* ordered Ba<sub>0.75</sub>Sr<sub>0.25</sub>Te [Pm-3m], uniaxial strain ∥ [110]: -1%: MACE-MPA-0 (machine-learned potential) V/N 42.8 Å^3/atom
* MgZnO2 [P-4m2]: SevenNet-l3i5+D3(BJ) (machine-learned potential) V/N 12.0 Å^3/atom
* ordered CdSe<sub>0.5</sub>Te<sub>0.5</sub> [R3m], at 3 GPa: vdW-DF-cx V/N 30.0 Å^3/atom
* MoPb<sub>2</sub> [P6<sub>4</sub>22], uniaxial strain ∥ [1-100]: -2.25%: DFT (PBEsol) V/N 21.2 Å^3/atom
* Ga4Sb3P [P-43m]: r2SCAN meta-GGA V/N 26.5 Å^3/atom
* Gd2Ir3Pb5 [Cmc21]: PBE+U V/N 23.7 Å^3/atom
* zinc-blende aluminum nitride: DFT (PBEsol) V/N 10.5 Å^3/atom [experimental value: AlN (P63mc): volume = 10.43 Å³/atom (diffraction)]
* magnesium silicon nitride [P3m1]: PBE+D3(BJ) V/N 10.8 Å^3/atom